Simulation summary

1. ZnInAsS (space group R3m): DFT-HSE06 calculated Eg^dir 0.942 eV, directional harmonic mean hole mass ⟨1/mh*⟩⁻¹ 0.185 m0
2. MgHg2Zn2Se5 (space group I-4m2): DFT-HSE06 calculated Eg^dir 1.352 eV
3. Ca3SnF2 (space group Cmcm), at 1.5 GPa: AM05 calculated Eg^dir 0.996 eV
4. AgGaGeSe4 (space group I-4): DFT-HSE06 calculated Eg^dir 2.275 eV [observed: Ag0.5Ga0.5Ge0.5Se2 (alloy, I-42d): band gap = 2.01 eV (UV-Vis diffuse reflectance)]
5. CdHg3Zn3Te7 (space group R3m): DFT-HSE06 calculated Eg^dir 0.757 eV
6. GaAl4AsSb4 (space group Imm2), at 1 GPa: DFT-HSE06 calculated Eg^dir 1.367 eV
7. Ag2CuPO4 (space group P1): ωB97X calculated Eg^dir 7.175 eV
8. Rb2TeO2F4 (space group I4/m), -0.75% uniaxial strain along [100]: GW (G0W0@r2SCAN) calculated Eg^dir 7.483 eV, median optical transition energy 17.56 eV
9. C3H3BrN2O3 (space group P21/m), -1% biaxial strain in the (001) plane: HSE06+D3 calculated Eg^dir 4.271 eV, E(ε) − E(0) 0.418 meV/atom, mean in-plane stress σ∥ (positive = tensile) -0.160 GPa
10. BaBe2ZnB2O6F2 (space group P-3), at 2 GPa: DFT-r2SCAN calculated Eg^dir 6.332 eV
11. C8H8OSe2 (space group P-1): r2SCAN+rVV10 calculated Eg^dir 2.070 eV
12. ZnCd7SeTe7 (space group Pmm2): mBJ calculated Eg^dir 1.594 eV